formula & space group & case & functional & remark & result & experiment \\
\hline
SnCs$_2$GeI$_6$ & Fm$\bar{3}$m, No. 225 & 1 + 1 superlattice & LAK & doubtful: the gap is so narrow that the bands may be inverted & m$_e$* 0.06 mₑ & - \\
CuSF & C2/m, No. 12 & - & LDA & - & formation enthalpy -0.8 eV per atom & - \\
NbSeS & P3m1, No. 156 & 3 + 3 superlattice & rev-vdW-DF2 & - & mean atomic volume 20 A^3/atom & - \\
TlCaSeBr & R3m, No. 160 & - & rev-vdW-DF2 & - & mean atomic volume 31 A^3/atom & - \\
YZn2AlGa & Pma2 & 2 + 2 superlattice & PET-MAD-S 1.6 (machine-learned potential) & - & mean atomic volume 18 A^3/atom & - \\
MnCoGe (manganese cobalt germanide) & Pnma, No. 62 & - & PBEsol & - & R(589 nm) 57.22 %; refractive index at 589 nm 3.070; refractive index at 193 nm 1.883; Im(ñ) at 193 nm 2.173 & - \\
Fe-Pt-Co compound Fe$_2$Pt$_3$Co & P4/mmm, No. 123 & - & AM05 & doubtful: it includes the strain energy of another functional's geometry & formation enthalpy -0.1 eV per atom & - \\
D03 GaFe$_3$ & Fm$\bar{3}$m, No. 225 & - & WC & - & mean atomic volume 12 A^3/atom & GaFe3 (Pm-3m): volume 12.67 Å³/atom (diffraction) \\
PtIrCaSiGe & Pmm2, No. 25 & 1 + 1 superlattice & SevenNet-0 (machine-learned potential) & - & mean atomic volume 18 A^3/atom & - \\
Ni2ZrTi & Pm & 1 + 1 superlattice & MVS & - & density of states within about 0.4 eV of the Fermi energy 0.788 states/eV per atom & - \\
Nb$_2$CoIrSi$_2$ (niobium cobalt iridium silicide) & P$\bar{4}$m2, No. 115 & 1 + 1 superlattice & PBEsol & doubtful & total (electronic + ionic) dielectric constant 32 & - \\
fluorite-type In$_2$Pt & - & - & HSE06 & doubtful: it includes the strain energy of another functional's geometry & formation enthalpy -0.6 eV per atom & - \\
Hf-Mn-In-Bi compound Hf$_6$MnInBi & P$\bar{6}$, No. 174 & - & MACE-MPA-0 (machine-learned potential) & - & mean atomic volume 21 A^3/atom & - \\
Er$_2$SbSe & R$\bar{3}$m, No. 166 & - & HSE06 & - & density of states within about 0.4 eV of the Fermi energy 0.365 states/eV per atom; spin polarisation in the vicinity of the Fermi level -11.28 %; max. atomic spin moment m$_s$ 3.020 Bohr magnetons & - \\
Rb$_2$AgAuC$_4$ (rubidium silver gold carbide) & P$\bar{4}$m2, No. 115 & 2 + 2 superlattice & PBEsol & - & m$_e$* 0.35 mₑ & - \\
VSe$_2$H & - & two-dimensional crystal, two layers, parallel, Se over Se & LDA & - & interlayer binding energy of the bilayer 0.100 J/m² & - \\